Simulation summary

[PBE] Fe3AlH [Pm-3m]: N(E) within ~0.2 eV of E_F = 0.666 states/eV per atom, near-E_F spin polarization = -80.81 %, maximum site-projected spin moment = 2.067 Bohr magnetons
[PBEsol] KCrF3 [I4/mcm]: maximum site-projected spin moment = 3.173 Bohr magnetons [measured: KCrF3 (C2/m): ordered moment 3.34 μB (for Cr, at 10 K, by neutron diffraction, on a polycrystal)]
[PBEsol] Co3ISn2N [R3m]: ρ = 8.495 g cm⁻³, mean NN distance = 2.112 Å, cell length a = 5.455 Å, c-axis length = 12.63 Å, mean radius of the first coordination shell around the cobalt site = 1.835 Å
[PBE] Ta2Nb2TiC5 [Cm], under biaxial strain of -1.2% in the (010) plane: longest Nb bond length in the first coordination shell = 2.259 Å, strain component in the direction normal to (010) = 0.701 %
[HSE06@PBE] cesium hafnium chloride [Fm-3m], in the unit cell of Cs2GeCl6: calculated minimum direct energy gap = 5.798 eV [measured: unstrained Cs2HfCl6 (Fm-3m): optical gap 5.6 eV (powder, photoluminescence excitation maximum of the intrinsic 375 nm emission)]
[PBE] Sn3Ge3Pb4 [Imm2]: calculated E_gap = 0.0 eV
[PBE+D4] In3Al3PSb5 [Pm] (remark: doubtful: it includes the strain energy of another functional's geometry): E_f = -0.1 eV/atom
[MACE-MPA-0 (machine-learned potential)] HfZr2TiO8 [Pm], -0.5% biaxial strain in the (010) plane: volume = 12 Å³ per atom
[PBEsol] zinc-blende cadmium selenide [F-43m]: ρ = 5.627 g cm⁻³, mean NN distance = 2.637 Å, cell length a = 6.090 Å, average Se-site bond length (4 nearest neighbors) = 2.637 Å [measured: density 5.74 g/cm³ (zincblende, 300 K), a = 6.05 Å (β (cubic))]
[PBEsol] ScAlO3 [R3m], -1% uniaxial strain along [11-20]: cell length a = 3.206 Å, c-axis length = 17.52 Å, ρ = 3.857 g cm⁻³, mean NN distance = 1.908 Å, shortest Al–neighbor distance in the first coordination shell = 1.845 Å, longest Al bond length in the first coordination shell = 1.906 Å [measured: unstrained ScAlO3 (perovskite, Pnma): density 4.28 g/cm³]
[r2SCAN] ZrCrN2 [P4/mmm]: N(E) within ~0.2 eV of E_F = 0.318 states/eV per atom, mean Fermi velocity ⟨v_F⟩ = 6.100 10⁵ m/s, near-E_F spin polarization = 35.82 %, maximum site-projected spin moment = 3.033 Bohr magnetons
[PBEsol] Ba2CdO3 [C2/c], in the unit cell of Ba2ZnO3: mean NN distance = 2.234 Å, average Cd-site bond length (4 nearest neighbors) = 2.131 Å
[WC] NaLiS2 [P63/mmc], under biaxial strain of +1.5% in the (0001) plane: volume = 20 Å³ per atom
[PBE] Ni4Cu3Sn7 [P3m1]: net magnetization = 0.0 Bohr magnetons per atom
[PBE+D3] Bi2Te2Se, two-dimensional (2D) nanosheet: conduction band minimum below the vacuum level = 4.6 eV
[TPSS] Ag2PbGeTe4 [Ama2], (001) plane strained biaxially by -2.4%, remaining dimensions unchanged: hole effective mass (harmonic mean over directions) = 0.221 m_e, E_strain = 6.729 meV per atom, ⟨σ_∥⟩ (tension positive) = -1.438 GPa
[GFN1-xTB (tight binding)] Ga3Al3As5Sb [P3m1], (10-10) plane strained biaxially by +3%, remaining dimensions unchanged: E_strain = 17.28 meV per atom, ⟨σ_∥⟩ (tension positive) = 3.660 GPa
[PBE] Li6TaNbO16 [C2]: volume = 11 Å³ per atom
[PET-OMat-S (machine-learned potential)] NbMo [Cmmm], +1.5% biaxial strain in the (100) plane: E_strain = 8.040 meV per atom, ⟨σ_∥⟩ (tension positive) = 5.021 GPa
[MACE-MPA-0 (machine-learned potential)] Sr2HfTiO6 [Amm2]: E_f = -3.4 eV/atom
[PBE] NaScZr2O6 [Amm2]: ρ = 4.032 g cm⁻³, mean NN distance = 2.039 Å, cell length a = 8.205 Å, cell parameter along the b axis = 5.685 Å, c-axis length = 6.116 Å, average Sc-site bond length (5 nearest neighbors) = 2.161 Å
[rSCAN] Mg6SnP [Amm2] (remark: doubtful: it includes the strain energy of another functional's geometry): E_f = -0.1 eV/atom
[PBE] TiRhAl [P3m1]: E_f = -0.5 eV/atom
[r2SCAN] Ti2NiSi6 [Immm] (remark: doubtful: it includes the strain energy of another functional's geometry): E_f = -0.3 eV/atom